Calculated properties

[GGA-PBE] Rh2O3(II)-type indium sesquioxide: energy per atom referenced to the Pnma structure = -176.5 meV atom⁻¹
[Stillinger-Weber (force field)] Cd5S2Se2Te [I-4m2], -4.5% uniaxial strain along [001], other dimensions held: energy relative to the unstrained structure = 16.15 meV atom⁻¹, uniaxial stress (tension positive) = -4.257 GPa
[PET-MAD-S 1.6 (machine-learned potential)] S3Se2Zn5 [#8], +2% uniaxial strain along [001]: energy relative to the unstrained structure = 2.698 meV atom⁻¹, uniaxial stress (tension positive) = 2.132 GPa
[SevenNet-l3i5 (machine-learned potential)] GePd2Si [#11], +1.5% biaxial strain in the (010) plane: average volume per atom = 16.0 Å^3/atom
[r²SCAN] Ag3Bi2SbSe6 [#164], +3.6% shear strain between [1-100] and [0001]: average nearest-neighbor distance = 2.818 Å, minimum first-shell distance around Sb = 2.892 Å, longest Sb bond length in the first coordination shell = 2.912 Å
[PET-MAD-S 1.6 (machine-learned potential)] MoO6W [#11], +2% biaxial strain in the (001) plane: average volume per atom = 14.4 Å^3/atom
[PBE+D4] Ag2Li3Mg3 [#38], +2% biaxial strain in the (001) plane, other dimensions held: mean density of states in a window of roughly ±0.2 eV centred on EF = 0.343 states/eV per atom
[LDA] 1T-titanium(IV) selenide, +1% biaxial strain in the (0001) plane: average volume per atom = 20.4 Å^3/atom [experiment: unstrained TiSe2 (P-3m1): volume 21.60 Å³/atom (diffraction)]
[GFN1-xTB (tight binding)] AlGa3In2N6 [#8]: average volume per atom = 14.2 Å^3/atom
[r²SCAN] O5TiW [#107]: average volume per atom = 17.4 Å^3/atom
[r²SCAN] AlPt [#166]: bulk modulus = 192 GPa
[LDA] NbP2Ta [#44], -0.5% biaxial strain in the (010) plane: lowest optical-branch frequency at the BZ center (negative for an imaginary mode) = 164.7 cm^-1
[GGA-PBEsol] CoMnY [#74], -1% biaxial strain in the (001) plane: net spin moment = 0.80 Bohr magnetons per atom
[GGA-PBE] low cristobalite (silicon dioxide), +2% uniaxial strain along [110], other dimensions held (remark: without LO-TO splitting): highest optical phonon frequency at Γ = 1176 cm^-1 [experiment: unstrained SiO2 (P41212): highest zone-centre phonon 1196 cm⁻¹ (powder, infrared spectroscopy)]
[vdW-DF] HgO3Ta [#221]: lowest optical-branch frequency at the BZ center (negative for an imaginary mode) = -149.2 cm^-1
[LDA] AlAsInSb [#156], +0.75% biaxial strain in the (10-10) plane: average volume per atom = 28.2 Å^3/atom
[GGA-PBEsol] GeRb2Se3 [#12], +1.5% biaxial strain in the (001) plane: lattice constant a = 14.14 Å, lattice parameter b = 7.190 Å, lattice constant c = 10.03 Å, D_calc = 3.843 g/cc, average nearest-neighbor distance = 2.701 Å, minimum first-shell distance around Ge = 2.308 Å [experiment: GeRb2Se3 (C2/m): a = 13.885, b = 7.133, c = 9.984 Å (X-ray diffraction, on the paper's own axes)]
[GGA-PBEsol] B4Fe2W [#71]: D_calc = 9.874 g/cc, average nearest-neighbor distance = 1.930 Å, lattice constant a = 2.961 Å, lattice parameter b = 3.081 Å, lattice constant c = 12.49 Å, mean distance between the tungsten site and the 12 closest atoms = 2.373 Å
[rev-vdW-DF2] germanium monoselenide [#186]: energy difference ΔE vs. the rock salt (B1) structure = 152.7 meV atom⁻¹
[LDA] Cl3In4N3, freestanding sheet: electron effective mass m* = 0.17 m_0
[GGA-PBEsol] Al2NiTi [#225], at 4.5 GPa: mean density of states in a window of roughly ±0.2 eV centred on EF = 1.021 states/eV per atom, Fermi velocity averaged over the Fermi surface = 2.086 10⁵ m/s, spin polarization near EF = 0.98 %
[revPBE] Ni4MgSn [P-6m2], at 10 GPa: mean density of states in a window of roughly ±0.2 eV centred on EF = 0.675 states/eV per atom
[rSCAN] NbRuS4, freestanding sheet: E_vac − EF = 5.29 eV
[GGA-PBE] C7Si [#215], +2.4% biaxial strain in the (001) plane (remark: without LO-TO splitting): highest optical phonon frequency at Γ = 1173 cm^-1
[HSE06@PBE] Ca5O6Zn [#187], +1.5% biaxial strain in the (0001) plane: calculated energy gap = 3.70 eV
[optB88-vdW] SnGeIn2Te5 [R3m]: average volume per atom = 32.6 Å^3/atom
[GGA-PBE] Y2TaNbO8 [C222], +2.4% uniaxial strain along [001], other dimensions held: average nearest-neighbor distance = 2.037 Å, minimum first-shell distance around Y = 2.183 Å, longest Y bond length in the first coordination shell = 2.188 Å
[GFN1-xTB (tight binding)] InGaN2 [Pna21]: average volume per atom = 14.9 Å^3/atom
[MACE-MPA-0 (machine-learned potential)] OSeZr [#216]: average volume per atom = 18.4 Å^3/atom
[GGA-PBE] HfIrSi4Ti2 [#6], +1.2% biaxial strain in the (001) plane: mean density of states in a window of roughly ±0.2 eV centred on EF = 0.503 states/eV per atom, energy relative to the unstrained structure = 2.775 meV atom⁻¹, avg. in-plane stress (+ = tension) = 2.502 GPa
[EAM (force field)] WMo [Pmm2], -1.2% uniaxial strain along [010]: average volume per atom = 15.8 Å^3/atom
[HSE06@PBE] Ge8SSe7 [#8], +2.4% biaxial strain in the (001) plane, other dimensions held: calculated energy gap = 1.53 eV